{"formula": "β-NaS", "case": "+0.5% uniaxial strain along [0001]", "xc": "PBE+D3(BJ)", "calculated band gap [eV]": 1.24}
{"formula": "GaAlN2", "sg": "P3m1", "case": "+1% uniaxial strain along [0001]", "xc": "PBE0", "calculated band gap [eV]": 4.84}
{"formula": "ordered Ge₀.₇₅Si₀.₂₅", "sg": "C2/m", "case": "-0.8% biaxial strain in the (100) plane", "xc": "PBE", "calculated band gap [eV]": 0.24}
{"formula": "ordered Si₀.₅Ge₀.₂₅Sn₀.₂₅", "sg": "P-4m2", "case": "-1.5% biaxial strain in the (001) plane", "xc": "HSE06", "calculated band gap [eV]": 0.70}
{"formula": "WMo2S6", "sg": "Cm", "xc": "PBE0@PBE", "calculated band gap [eV]": 2.00}
{"formula": "Na₂CaSnO₄", "sg": "C2/m", "case": "+0.8% biaxial strain in the (010) plane", "xc": "HSE06@PBE", "calculated band gap [eV]": 3.70}
{"formula": "rutile TiO2", "sg": "P42/mnm", "xc": "AM05", "calculated band gap [eV]": 1.85, "measured": "band gap = 3.0 eV (rutile)"}
{"formula": "MgAg2In", "sg": "Fm-3m", "case": "-1.5% uniaxial strain along [111]", "xc": "PBE+D3", "calculated band gap [eV]": 0.00}
{"formula": "AlB₂P₂As", "sg": "P3m1", "case": "+2% biaxial strain in the (10-10) plane", "xc": "PBEsol", "calculated band gap [eV]": 0.00}
{"formula": "Na₂CoGeO₄", "sg": "P-3m1", "xc": "PBE", "calculated band gap [eV]": 0.00}
{"formula": "Ga2AlAs2Sb", "sg": "Cm", "case": "+2.25% shear strain between [001] and [010]", "xc": "PBE", "remark": "doubtful: the gap is so narrow that the bands may be crossed or inverted", "calculated band gap [eV]": 0.10}
{"formula": "zinc blende GaSb", "case": "+2% biaxial strain in the (001) plane", "xc": "PBEsol", "calculated band gap [eV]": 0.00, "measured": "unstrained GaSb (zincblende, F-43m): band gap = 0.81 eV (4 K)"}
{"formula": "ordered Ba₀.₅Ca₀.₅F₂", "sg": "R-3m", "case": "+2% biaxial strain in the (0001) plane", "xc": "AM05", "calculated band gap [eV]": 6.42}
{"formula": "Sb₂Se₃", "sg": "Pnma", "case": "+1.5% biaxial strain in the (100) plane", "xc": "PBEsol+D3", "calculated band gap [eV]": 0.82, "measured": "unstrained Sb2Se3 (orthorhombic, Pnma): band gap = 1.2 eV"}
{"formula": "VTaC₂", "sg": "R-3m", "case": "+0.75% uniaxial strain along [0001]", "xc": "PBE", "calculated band gap [eV]": 0.00}
{"formula": "TiVSi₂", "sg": "Immm", "case": "+3% uniaxial strain along [001]", "xc": "PBEsol", "calculated band gap [eV]": 0.00}